CsLaZnTe3 (Cmcm) | HSE06 | volume 40.1 Å³/atom; vs experimental value: volume 37.97 Å³/atom (153 K, diffraction)
LaPdCd (P-62m) | r2SCAN | volume 23.9 Å³/atom